First-principles data

Q: What does LDA give for Hf2Sn in P63/mmc?
A: The computed band gap is 0.0 eV.

Q: What does LDA give for Sc5Ni in C2/m, #12 (at 8 GPa)?
A: The computed band gap is 0.0 eV.

Task: estimate the HSE06 result for Th4N2Sb2SO in C222, #21 (on the lattice of Th4N2Bi2SO).
Answer: computed band gap 0.8 eV

Q: What does PBE0 give for BeZnHg3Te5 in Pm, #6 (-3% biaxial strain in the (001) plane, other dimensions held)?
A: The computed band gap is 1.5 eV.

Q: What does DD-RSH-CAM give for K2CaTa2O7 in I4/mmm, #139?
A: The computed band gap is 5.2 eV.

Q: What does HSE06 give for InGa3P2Sb2 in Cc, #9?
A: The computed band gap is 0.3 eV.

Task: estimate the r2SCAN+SOC result for SrAuAs in P-6m2, #187 (-1.2% biaxial strain in the (0001) plane).
Answer: computed band gap 0.0 eV

Q: What does HSE06 give for MnRuZn4 in Immm (remark: not the ground state)?
A: The computed band gap is 0.0 eV.

Q: What does AM05 give for SrCaCd2O4 in I4/mmm, #139 (on the lattice of SrCaCu2O4)?
A: The computed band gap is 0.0 eV.

Task: estimate the r2SCAN result for SnSi4 in Imm2.
Answer: computed band gap 0.2 eV

Q: What does MS2 give for Mn2N in Pnnm?
A: The computed band gap is 0.0 eV.

Q: What does HSE06 give for Sr2RhMnN in P4/mmm, #123?
A: The computed band gap is 0.0 eV.

Task: estimate the HSE06 result for Ba4Mg3Cu in P4/mmm, #123.
Answer: computed band gap 0.0 eV

Q: What does PBEsol0 give for Be4HgTe5 in I-4m2, #119?
A: The computed band gap is 2.6 eV.

Q: What does HSE06 give for Sr2IrPt3Tl4 in P-4m2?
A: The computed band gap is 0.0 eV.

Q: What does GW (G0W0 from HSE06) give for AsNS2Cl6 in Immm, #71 (on the lattice of SbNS2Cl6)?
A: The computed band gap is 4.1 eV.

Q: What does BEEF-vdW give for AlCo in Pnma, #62 (on the lattice of TiCo)?
A: The computed band gap is 0.0 eV.
In the lab, unstrained AlCo (Pm-3m) shows a band gap of 0 eV (metallic, no gap).

Q: What does HSE06 give for Pb3HgS2Se2 in R3m, #160?
A: The computed band gap is 0.9 eV.

Task: estimate the sX-LDA result for CaBi2O4 in Fd-3m, #227.
Answer: computed band gap 2.4 eV

Q: What does HSE06 give for CoNi4Cu3 in P2/m?
A: The computed band gap is 0.0 eV.

Task: estimate the r2SCAN result for Pb5BeS3Se3 in P3m1 (on the lattice of Hg5BeS3Se3).
Answer: computed band gap 0.7 eV

Q: What does HSE06 give for Fr3KBr4 in Cmmm, #65 (+1.5% uniaxial strain along [010])?
A: The computed band gap is 4.9 eV.

Q: What does TPSSh give for Kr in Im-3m, #229 (at 1.5 GPa)?
A: The computed band gap is 8.7 eV.
As measured, Kr (solid, Fm-3m) at ambient pressure has a band gap of 11.61 eV.

Task: estimate the HISS result for FeCo3Pt in P2_1/m, #11 (+1.5% biaxial strain in the (001) plane, other dimensions held).
Answer: computed band gap 0.0 eV

Q: What does DD-PBE0 give for HfSiO4 in I4_1/amd, #141 (+1% uniaxial strain along [001])?
A: The computed band gap is 8.0 eV.
Experiment gives unstrained HfSiO4 (amorphous) a band gap of 6.0 eV.

Q: What does HSE06+D3(BJ) give for C10Br22 in P-1, #2 (-1.6% biaxial strain in the (100) plane)?
A: The computed band gap is 0.0 eV.

Task: estimate the r2SCAN0 result for BiSc3O6 in R-3, #148 (on the lattice of YSc3O6).
Answer: computed band gap 5.1 eV

Task: estimate the HSE06 result for monoclinic Cu2SiS3 (+5.4% shear strain between [100] and [010]).
Answer: computed band gap 2.5 eV
Experiment gives unstrained Cu2SiS3 (Cc) a band gap of 2.56 eV (powder).

Task: estimate the WC result for Mo3Ir2Ni in P-6m2, #187.
Answer: computed band gap 0.0 eV

Task: estimate the TASK result for SrPdCuZn in R3m, #160 (on the lattice of SrNiCuZn).
Answer: computed band gap 0.0 eV

Task: estimate the N12-SX result for LaPtAu2 in C2/c, #15 (at 4.5 GPa).
Answer: computed band gap 0.0 eV

Q: What does MGGAC give for CsInZnF6 in P312?
A: The computed band gap is 5.5 eV.